DFT results

| crystal | symmetry | system | method | remark | result | experimental value |
|---|---|---|---|---|---|---|
| MnMgGe | P4/nmm, No. 129 | - | DFT-LDA | - | density of electronic states g(E) within roughly 0.2 eV on either side of the Fermi level 0.562 states/eV per atom; DOS spin polarization near E_F 4.96 %; maximum site-projected spin moment 1.808 Bohr magnetons | ordered moment = 3.3 μB (for Mn, give or take 0.1, if the moments lie in the basal plane, at 2 K, by neutron diffraction) |
| Pt4RhV5 | P4/mmm, No. 123 | (101) slab, t_film = 10.6 Å | r²SCAN+SOC | - | density of electronic states g(E) within roughly 0.2 eV on either side of the Fermi level 0.926 states/eV per atom | - |
| Sn4Ir | P4/nbm, No. 125 | (100) slab, t_film = 9.5 Å | DFT-LDA | doubtful | density of electronic states g(E) within roughly 0.2 eV on either side of the Fermi level 0.681 states/eV per atom | - |
| Ni3Fe2Mn | P4/nmm, No. 129 | (100) slab, t_film = 3.5 Å | r2SCAN meta-GGA | - | density of electronic states g(E) within roughly 0.2 eV on either side of the Fermi level 0.585 states/eV per atom; maximum site-projected spin moment 4.195 Bohr magnetons | - |
| Ga2Ti3Hf | Pmc21, No. 26 | (110) slab, t_film = 9.5 Å | rev-vdW-DF2 | - | density of electronic states g(E) within roughly 0.2 eV on either side of the Fermi level 1.235 states/eV per atom | - |
| Cu2Au3Zr3 | P-62m, No. 189 | (10-10) slab, t_film = 17.8 Å | DFT (PBEsol) | - | density of electronic states g(E) within roughly 0.2 eV on either side of the Fermi level 0.966 states/eV per atom | - |
| MnPdCaGe2 | I-4m2, No. 119 | (100) slab, t_film = 4.1 Å | DFT (PBEsol) | - | density of electronic states g(E) within roughly 0.2 eV on either side of the Fermi level 0.634 states/eV per atom; maximum site-projected spin moment 3.526 Bohr magnetons | - |
| Sc3SiTe2 | C2/m, No. 12 | (010) slab, t_film = 18.0 Å | r2SCAN meta-GGA | - | density of electronic states g(E) within roughly 0.2 eV on either side of the Fermi level 0.440 states/eV per atom | - |
| AlZn | P4/nmm, No. 129 | (100) slab, t_film = 12.7 Å | rMGGAC | - | density of electronic states g(E) within roughly 0.2 eV on either side of the Fermi level 0.354 states/eV per atom | - |
| In2RhLa | Cmcm, No. 63 | (001) slab, t_film = 4.0 Å | r2SCAN meta-GGA | doubtful | density of electronic states g(E) within roughly 0.2 eV on either side of the Fermi level 1.478 states/eV per atom | - |
| AlCu2Ca | R3m, No. 160 | - | HSE12s | - | density of electronic states g(E) within roughly 0.2 eV on either side of the Fermi level 0.397 states/eV per atom; mean carrier speed at the Fermi energy 7.437 10⁵ m/s | - |
| Hf6Sb2As | P-62m, No. 189 | (10-10) slab, t_film = 19.4 Å | v2-sregTM | doubtful: the cells may differ in a second way, such as a distortion that only some of them made, so their differences needn't come from the stated change | density of electronic states g(E) within roughly 0.2 eV on either side of the Fermi level 0.675 states/eV per atom | - |